Simulation summary

formula  space group  system  functional  remark  calculated E_g [eV]  measured
CaSiN2  Pbca  on the r2SCAN structure  evGW0  -  5.58  optical gap 4.16 eV (orthorhombic, approximate value, diffuse reflection spectrum)
orthorhombic YFeO3  Pnma  on the r2SCAN+U structure  HSE06  -  3.64  band gap 2.6 eV
monoclinic perovskite BiMnO3  C2/c, no. 15  -  r2SCAN+D4  -  0.00  band gap 0.9 eV (monoclinic distorted perovskite, powder, soft X-ray emission and absorption)
demicheleite-(I) (BiSI)  -  on the r2SCAN+rVV10 structure  r2SCANh  -  2.58  optical gap 1.58 eV (light polarised E perpendicular to c)
lillianite (Pb3Bi2S6)  -  -  B3LYP  it relaxed far from the starting structure  1.73  -
trigonal Rb3Sb2Br9  P-3m1, no. 164  on the r2SCAN+rVV10 structure  evGW0  -  3.29  optical gap 2.48 eV (at an unstated temperature)
Zn2PN3  Cmc21  on the r2SCAN structure  LAK  -  3.47  band gap 3.8 eV (powder, 295 K, diffuse reflectance)
forsterite (Mg2SiO4)  Pnma  on the r2SCAN structure  LC-ωPBE  -  12.38  band gap 8.8 eV (forsterite, 298 K, approximate value)
columbite-type CaNb2O6  -  -  optB86b-vdW  -  3.72  -
orthorhombic AgIO3  Pca21, no. 29  on the r2SCAN+rVV10 structure  PBEsol-1/2  -  3.73  band gap 3.4 eV (approximate value)
δ3-MoN  -  -  r2SCANh  -  0.00  band gap 0 eV (hexagonal, ordered, a metal, no gap)
CuSiO3·H2O dioptase  -  -  r2SCAN+D4  -  1.85  band gap 3.8 eV (rhombohedral dioptase, hexahydrate, powder, 300 K, UV-VIS reflectance)
pyrite-type MnTe2  Pa-3, no. 205  -  MS2  -  0.00  -
cotunnite (PbCl2)  -  on the r2SCAN+rVV10 structure  HSE06  -  4.81  band gap 4.86 eV (probably a direct gap, at an unstated temperature, from optical spectra, on microcrystals embedded in NaCl)
rock-salt NdN  -  on the r2SCAN structure  DD-r2SCANH  4f levels left out  0.36  -
alpha-GeTe  -  -  optB86b-vdW  -  0.53  optical gap 0.5 eV
orthorhombic CsCu2I3  Cmcm, no. 63  -  PBE  -  1.82  -
orthorhombic FeSO4  Pnma, no. 62  -  r2SCAN+rVV10  -  1.08  -
Pb4Ga4GeS12  P-421c  -  B3LYP  -  3.68  band gap 2.35 eV (optical spectrum)
Bi3FeMo2O12  C2/c  -  HSE06+D3  D3 may have made this false  3.56  -
rock-salt MnO  -  on the r2SCAN+U structure  r2SCAN with its own U and V  -  2.65  band gap 4.1 eV (powder, O K-edge x-ray emission and absorption)
pyrochlore Y2Ti2O7  Fd-3m, no. 227  -  BLYP  -  2.74  -
triclinic Tl4Ta2S11  P-1, no. 2  on the r2SCAN+rVV10 structure  HSE06 with spin-orbit coupling  -  2.08  -
monoclinic LiBO2  P21/c, no. 14  -  HSEsol  -  7.37  optical gap 7.56 eV (vacuum-UV transmission cutoff)